Simulation summary

Crystal & Symmetry & Case & Theory & Remark & Ionization energy [eV] & experimental value \\
\hline
MnC2O4·2H2O (20-1) surface & C2/c & terminated by 2 H, with O beneath, from the bulk band edges & HSE06 & - & 5.8 & - \\
rhombohedral CMgN$_{2}$ (01$\bar{1}$2) & R$\bar{3}$m & outermost layer N, subsurface MgC, from the bulk band edges & HSE06 & - & 6.2 & - \\
monoclinic Sb$_{2}$Se$_{3}$ (20$\bar{1}$) & C2/m & outermost layer SbSe, subsurface Se and Sb, from the bulk band edges & r²SCAN+rVV10 & - & 4.7 & Sb2Se3 (orthorhombic, Pbnm setting, Pnma): ionisation energy 5.13 eV ((100) face, XPS valence band edge and secondary electron cut-off) \\
hexagonal ordered Ba$_{0.5}$Ca$_{0.5}$As (10$\bar{1}$1) & P$\bar{6}$m2 & outermost layer a half-occupied layer of As, subsurface Ba, from the bulk band edges & HSE06 & - & 3.7 & - \\
MgVN2 & P2/c & (110) surface, ending in N over Mg, from the bulk band edges & r²SCAN & - & 3.9 & - \\
C14H18O12S2Zn & P-1 & (021) surface, ending in H (out of C2HO3) over H (out of 3 H), O, 3 H, 2 H (out of 3 H), C2O3 (out of C2HO3) and C2HO, from the bulk band edges & r²SCAN+rVV10 & - & 5.9 & - \\
AgCuZnSiTe4 & I-4 & (001) surface, ending in Ag (out of AgCu) over 2 Te, from the bulk band edges & r²SCAN+rVV10 & - & 4.4 & - \\
AgIn5Te8 & P-42m & (101) surface, ending in 2 Te over 2 In, from the bulk band edges & r²SCAN+rVV10 & - & 5.3 & - \\
orthorhombic O$_{5}$Sc$_{2}$Ti (110) & Cmc2$_{1}$ & outermost layer 2 O, subsurface O, from the bulk band edges & HSE06 & - & 7.4 & - \\
tetragonal C$_{4}$N$_{4}$PtZn (102) & P4$_{2}$/mcm & outermost layer CN, subsurface CN and ZnPt, from the bulk band edges & r²SCAN & - & 7.6 & - \\
mullite-type Al$_{2}$Bi$_{2}$Ga$_{2}$O$_{9}$ (010) & - & outermost layer Bi (out of BiGa), subsurface 2 O, Ga (out of BiGa) and O, from the bulk band edges & r²SCAN & - & 6.2 & - \\
monoclinic F$_{6}$H$_{6}$O$_{2}$Zr (11$\bar{2}$) & C2/c & outermost layer F, subsurface F, H and F, from the bulk band edges & HSE06 & - & 10.8 & - \\
monoclinic CuS$_{2}$Sm (001) & P2$_{1}$/c & outermost layer a half-occupied layer of S, subsurface Cu, from the bulk band edges & HSE06 & 4f levels left out & 5.8 & - \\
trigonal ordered ZnSe$_{0.5}$S$_{0.5}$ (01$\bar{1}$2) & P3m1 & outermost layer a half-occupied layer of Zn, subsurface S, from the bulk band edges & HSE06 & - & 6.3 & - \\
Mg2Ta2O7 & P-1 & (001) surface, ending in half a plane of O over O and Mg, from the bulk band edges & r²SCAN & - & 7.9 & - \\
Y3AsO6 & Cmc21 & (010) surface, ending in As over 2 O, O and 2 Y, from the bulk band edges & r²SCAN & - & 4.5 & - \\
triclinic ordered Hf$_{0.75}$Zr$_{0.25}$O$_{2}$ (11$\bar{2}$) & P$\bar{1}$ & outermost layer 2 O, subsurface 2 O and 2 O, from the bulk band edges & r²SCAN & - & 7.2 & - \\
Ca2ZnSi2O7 & P-421m & (110) surface, ending in half a plane of Zn over 2 O, from the bulk band edges & r²SCAN & - & 6.5 & - \\
orthorhombic La$_{3}$NbO$_{7}$ (001) & C222$_{1}$ & outermost layer O, subsurface O and LaNb, from the bulk band edges & HSE06 & - & 6.6 & - \\
C20H24N2O14Rb2 & P-1 & (1-11) surface, ending in H (out of HO2) over O (out of HO), half a plane of H, HO, H (out of HO), 2 O (out of HO2) and H, from the bulk band edges & HSE06 & - & 6.5 & - \\
hexagonal AlK$_{6}$Na$_{3}$Sb$_{4}$ (10$\bar{1}$2) & P6$_{3}$/mmc & outermost layer a half-occupied layer of K, subsurface Sb, from the bulk band edges & r²SCAN+rVV10 & - & 2.9 & - \\
tetragonal BeCdGe$_{2}$P$_{4}$ (001) & I$\bar{4}$ & outermost layer a half-occupied layer of P, subsurface CdGe, from the bulk band edges & r²SCAN & - & 5.5 & - \\
α-ZnP2O6 & C2/c & (100) surface, ending in half a plane of Zn over O, from the bulk band edges & r²SCAN & - & 7.1 & - \\
triclinic C$_{16}$H$_{14}$FeN$_{6}$S$_{4}$ (011) & P$\bar{1}$ & outermost layer S, subsurface C, H, HS, H, N, C, C$_{2}$H, H, N and C$_{4}$H, from the bulk band edges & HSE06 & - & 5.8 & - \\
monoclinic Mn$_{2}$Na$_{3}$O$_{6}$Sb (10$\bar{1}$) & C2/m & outermost layer O, subsurface Na$_{3}$Mn$_{2}$SbO$_{4}$, from the bulk band edges & HSE06 & - & 4.6 & - \\
triclinic MoO$_{4}$Zn (010) & P$\bar{1}$ & outermost layer a half-occupied layer of O, subsurface ZnMoO (out of Zn$_{2}$MoO$_{2}$), a half-occupied layer of O and 3 O, from the bulk band edges & HSE06 & - & 8.6 & - \\
orthorhombic Mn$_{2}$O$_{5}$Sr$_{2}$ (100) & Pbam & outermost layer a half-occupied layer of O, subsurface O and SrO, from the bulk band edges & HSE06 & - & 6.3 & - \\
HTT La$_{2}$NiO$_{4}$ (101) & - & outermost layer O, subsurface La, from the bulk band edges & HSE06 & - & 4.2 & - \\
cubic RhSSb (210) & P2$_{1}$3 & outermost layer 2 Sb, subsurface 2 Rh, from the bulk band edges & HSE06 & - & 5.5 & - \\
tetragonal In$_{2}$P$_{4}$SnZn (110) & I$\bar{4}$2m & outermost layer ZnSnP$_{2}$, subsurface P, from the bulk band edges & HSE06 & - & 5.7 & - \\
Ca3Ga2O6 & I4/mmm & (101) surface, ending in GaO over O, from the bulk band edges & r²SCAN & - & 5.1 & - \\
triclinic GeKLi$_{3}$O$_{4}$ (111) & P$\bar{1}$ & outermost layer 2 Li, subsurface Li, from the bulk band edges & r²SCAN & - & 4.8 & - \\